rVV10 predicts that hexagonal Nd3Ga3Ge2O10S3 (P-62c, #190) has a mean atomic volume of 15.9 Å³ per atom. As measured, FeCr2O4 (Fd-3m) has a formation enthalpy of -341.9 kcal/mol (298 K). HSEsol predicts that FeCr2O4 (Fd-3m) has a formation enthalpy of -2.24 eV/atom. Measurements on FeNi3 (Pm-3m) find a volume of 11.14 Å³/atom (diffraction). vdW-DF3-opt2 predicts that awaruite (FeNi3) has a mean atomic volume of 10.8 Å³ per atom. Experimentally, TaSi2 (P6422) has a = 4.77, c = 6.55 Å. PBEsol gives C40 TaSi2 (P6422) a c lattice constant of 6.560 Å. As measured, BaWO4 (I41/a) has a bulk modulus of 57 GPa. optB86b-vdW gives scheelite-type BaWO4 (I41/a) a bulk modulus B of 63 GPa. LAK predicts that monoclinic Tl2BiP2S7 (C2/c, #15) has a computed smallest direct band-gap energy E_g,dir of 2.67 eV. Experiment gives CeRu4Sb12 (Im-3) a C11 of 155 GPa (filled skutterudite, single crystal, 4.2 K, ultrasonic phase comparison). r2SCAN+D4 gives filled skutterudite CeRu4Sb12 a G (polycrystalline average) of 60.4 GPa, a Young's modulus (isotropic average) of 152 GPa, a Poisson's ratio (polycrystalline average) of 0.262, a second-order elastic constant C11 of 216 GPa, a second-order elastic constant C12 of 51.9 GPa and a second-order elastic constant C13 of 51.9 GPa. When HfC (Fm-3m) is measured, a = 4.64 Å. AM05 predicts that rock-salt HfC (Fm-3m) has a lattice parameter a of 4.606 Å. In experiments on Cu2ZnGeSe4 (I-4), the band gap is 1.38 eV (powder, diffuse reflectance). BEEF-vdW gives stannite Cu2ZnGeSe4 (I-42m, #121) a computed band gap of 0.00 eV. Measurements on NiSO4·H2O (C2/c) find a = 6.829, b = 7.605, c = 7.463 Å (monoclinic kieserite type (alpha), single crystal, 293 K, C2/c setting, single-crystal XRD, on the paper's own axes). AM05 predicts that NiSO4·H2O (C2/c) has a lattice parameter a of 6.659 Å, a unit cell dimension b of 7.772 Å, a c lattice constant of 7.409 Å and a β angle of 116.28 °. PBE gives orthorhombic Ag4V2O7 (Pbca, #61) (remark: it relaxed far from the starting structure) a mean atomic volume of 15.8 Å³ per atom. When WO3 (P21/c) is measured, a = 7.297, b = 7.528, c = 7.68 Å (monoclinic, powder, P21/n setting, XRD Rietveld refinement, on the paper's own axes). r2SCAN predicts that γ-WO3 has a lattice parameter a of 7.351 Å, a unit cell dimension b of 7.567 Å, a c lattice constant of 10.626 Å and a β angle of 133.14 °. When Rb2O (Fm-3m) is measured, a = 6.742 Å (cubic). r2SCANh predicts that antifluorite Rb2O (Fm-3m) has a lattice parameter a of 6.731 Å. Experimentally, BaNd2CuO5 (P4/mbm) has a = 6.703, c = 5.819 Å (diffraction). HSEsol gives brown phase BaNd2CuO5 a lattice parameter a of 6.645 Å and a c lattice constant of 5.764 Å. PBE+D3 gives α-AgGaO2 a formation enthalpy of -1.26 eV/atom. Experiment gives PdGe (Pnma) a volume of 15.75 Å³/atom (diffraction). r2SCAN-L gives MnP-type PdGe a mean atomic volume of 16.4 Å³ per atom. RPBE predicts that M-type hexaferrite BaFe12O19 (remark: the highest of several in any direction) has a Γ-point LO phonon wavenumber of 571 1/cm. r2SCAN+rVV10, corrected for spin-orbit coupling gives SbAs (R3m) a formation enthalpy of -0.01 eV/atom. PBE+D3 predicts that monoclinic CsInTe2 (C2/c, #15) (remark: it relaxed far from the starting structure) has a formation enthalpy of -0.70 eV/atom. revTPSS predicts that δ3-MoN has a Mo spin moment of 0.00 μ_B. In experiments on Pb2V2O5(SeO3)2 (triclinic), the band gap is 2.39 eV. optB86b-vdW gives triclinic Pb2V2O5(SeO3)2 (P-1, #2) a computed band gap of 2.36 eV. Experiment gives CdGeP2 (I-42d) a refractive index of 3.15 (chalcopyrite, at 10600 nm) and a size of the birefringence of 0.0551 (at 850 nm, optically positive, prism). HSE06 gives CdGeP2 chalcopyrite (geometry: r2SCAN) (remark: on the structure from r²SCAN, of the electrons alone, at long wavelengths) an optical index n of 3.14 and a Δn of 0.0131. In experiments on PtHg2 (P4/mmm), the volume is 21.33 Å³/atom (diffraction). HSEsol gives tetragonal PtHg2 (P4/mmm, #123) a mean atomic volume of 21.6 Å³ per atom. When CuSe3Br (phase not stated) is measured, the optical gap is 2.0 eV (single crystal, 298 K, approximate value, spectral reflectance). LDA predicts that CuSe3Br (Pmna) has a computed band gap of 0.74 eV. When Gd3Ga5O12 (Ia-3d) is measured, the shear modulus is 88.25 GPa (garnet, single crystal, 298 K, Hill average of single-crystal constants, adiabatic, ultrasonic pulse), the Young's modulus is 225 GPa (single crystal, undoped), the Poisson's ratio is 0.28 (garnet, single crystal), the C11 is 287.03 GPa (garnet, single crystal, 293 K) and the C12 is 116 GPa (garnet). HSE06+D3 predicts that cubic Gd3Ga5O12 (Ia-3d, #230) has a G (polycrystalline average) of 90.5 GPa, a Young's modulus (isotropic average) of 233 GPa, a Poisson's ratio (polycrystalline average) of 0.286, a second-order elastic constant C11 of 298 GPa, a second-order elastic constant C12 of 123 GPa and a second-order elastic constant C13 of 123 GPa. B3LYP gives Sm2Mn3Sb4S12 (C2/m) (remark: in its own antiferromagnetic order; 4f moments left out) a magnetic moment per atom of 0.00 μB/atom. optB88-vdW predicts that lacunar spinel AlV4S8 (F-43m, #216) has a magnetic moment per atom of 0.38 μB/atom. rev-vdW-DF2 gives calomel (HgCl) a computed smallest direct band-gap energy E_g,dir of 2.96 eV. B3LYP predicts that monoclinic OsO4 (C2/c, #15) (remark: it relaxed far from the starting structure) has a computed band gap of 5.46 eV. Measurements on HgTe (F-43m) find a = 6.46 Å (sphalerite, 298 K). r2SCAN-L predicts that cubic HgTe (F-43m, #216) has a lattice parameter a of 6.624 Å. Experimentally, Be2C (Fm-3m) has a Young's modulus of 344 GPa (ceramic, 298 K, hot pressed, 92% dense, 90-96% pure, flexure) and a Poisson's ratio of 0.1 (ceramic, 298 K, hot pressed, 92% dense, 90-96% pure). r2SCAN+D4 gives cubic Be2C (Fm-3m, #225) a G (polycrystalline average) of 247 GPa, a Young's modulus (isotropic average) of 532 GPa, a Poisson's ratio (polycrystalline average) of 0.0766, a second-order elastic constant C11 of 612 GPa, a second-order elastic constant C12 of 7.8 GPa and a second-order elastic constant C13 of 7.8 GPa. diffusion Monte Carlo gives MoI2 (Cmce) (on the r2SCAN+U+rVV10 structure) a cohesion energy of 3.25 eV/atom.